Calculated properties

When LuAlO3 (Pmc21) is calculated with PBEsol, the atomic volume is 10.7 Å³/atom.
We ran r2SCAN+rVV10 on Sn$_4$SeS$_5$ (Pm, #6) and found that its atomic volume is 23.6 Å³/atom.
When Si$_2$GeAl (Cm, #8) is calculated with HSE06, the atomic volume is 16.9 Å³/atom.
We ran PBEsol on cubic GaN and found that its atomic volume is 11.4 Å³/atom. When GaN (P63mc) is measured, the volume is 11.52 Å³/atom (diffraction).
We ran LDA on Nb$_2$WMo (Pmmm, #47) and found that its atomic volume is 16.0 Å³/atom.
When MgCd$_2$Zn$_2$Te$_5$ (R3m, #160) is calculated with PET-OMat-S (machine-learned potential), the atomic volume is 33.3 Å³/atom.
We ran r²SCAN on BaAlGaSe$_4$ (Ama2, #40) and found that its atomic volume is 29.3 Å³/atom.
We ran PBEsol on CsCaSbBr6 (P312) and found that its atomic volume is 41.2 Å³/atom.
When PtNiCu$_2$ (P4/mmm, #123) is calculated with HSEsol, the atomic volume is 12.0 Å³/atom.
We ran MS1 on Cs$_2$SrF$_4$ (I4/mmm, #139) (P = 4 GPa) and found that its atomic volume is 22.4 Å³/atom.
When TiTaWAl (F-43m) is calculated with EAM (force field), the atomic volume is 17.7 Å³/atom.
We ran r2SCAN+D3(BJ)-ATM on MAX-phase Ti$_2$CGe (+1.5% equibiaxial strain in (10-10)) and found that its atomic volume is 13.4 Å³/atom.
We ran PBEsol+SOC on Na$_3$ClBr$_2$ (P-3m1, #164) and found that its atomic volume is 24.7 Å³/atom.
When RbSc$_2$Cl$_7$ (Cmmm, #65) (-3% equibiaxial strain in (001)) is calculated with LDA, the atomic volume is 23.3 Å³/atom.
When Ba$_2$ScBiO$_6$ (Fm-3m, #225) is calculated with WC, the atomic volume is 14.6 Å³/atom.
When V$_3$Si$_2$ (P4/mbm, #127) is calculated with PBEsol, the atomic volume is 12.8 Å³/atom.